Computed values

the RPA on formation and cohesion (on PBEsol's orbitals) predicts that Ga1 Li2 (No. 63) has a formation energy by the RPA of -0.30 eV per atom and a cohesive energy by the RPA of 2.17 eV per atom. In the lab, it shows a formation enthalpy of -73.8 kJ/mol, or -0.255 eV per atom (by direct reaction calorimetry). the learned potential PET-OMATPES, at its own relaxed structure and not DFT's gives Ba2 Co1 O6 V1 (No. 100) a volume in a learned potential, at its own relaxed structure of 12.50 Å³ per atom, a formation energy in a learned potential, at its own relaxed structures of -2.519 eV per atom and an energy above rivals in a learned potential, at its own relaxed structures of 150 meV per atom. r2SCAN predicts that Pt3 Sn4 (No. 194) has a net moment of 0.00 μB/atom. r2SCAN gives barium metatantalate (No. 162) a net moment of 0.00 μB/atom. HSEsol gives příbramite (copper antimony diselenide) a volume of 23.1 Å³/atom. PBE gives Eu4 H2 O3 (No. 164) an energy of formation of -1.97 eV/atom. r²SCAN+rVV10 gives Sb2 Sn1 Te4 (No. 166) a density of 6.37 g/cm³, an energy above competing phases of 0 meV/atom and a cohesive energy of 2.90 eV/atom. Experiment gives Sb2 Sn1 Te4 (R-3m) a density of 6.493 g/cm³ (trigonal, calculated from lattice parameters). r2SCAN predicts that Hg3 K1 (No. 221) has a density of 8.92 g/cm³, an energy above competing phases of 39 meV/atom, a cohesive energy of 0.78 eV/atom and a states at Fermi level of 0.39 per eV per atom. HSEsol predicts that vacancy-ordered double perovskite cesium hafnium bromide has a theoretical least direct gap of 4.41 eV, a density of 4.77 g/cm³ and an energy above competing phases of -99 meV/atom. LAK gives Al1 Li3 P2 (No. 115) a net moment of 0.00 μB/atom. r2SCAN predicts that cadmium hafnate (No. 62) has a density of 9.05 g/cm³, an energy above competing phases of 18 meV/atom and a cohesive energy of 5.96 eV/atom. r2SCAN predicts that Al8 Fe4 Ta1 (No. 139) has an energy of formation of -0.27 eV/atom. PBE predicts that barium thorate (No. 62) has an energy of formation of -3.35 eV/atom. r2SCAN predicts that orthorhombic BeSiN2 (Pna21) has a net moment of 0.00 μB/atom. HSE06 gives K1 Pb1 Tl1 (No. 194) an energy of formation of -0.07 eV/atom. r2SCAN gives Au3 Li1 Na4 O4 (No. 31) an energy of formation of -1.12 eV/atom.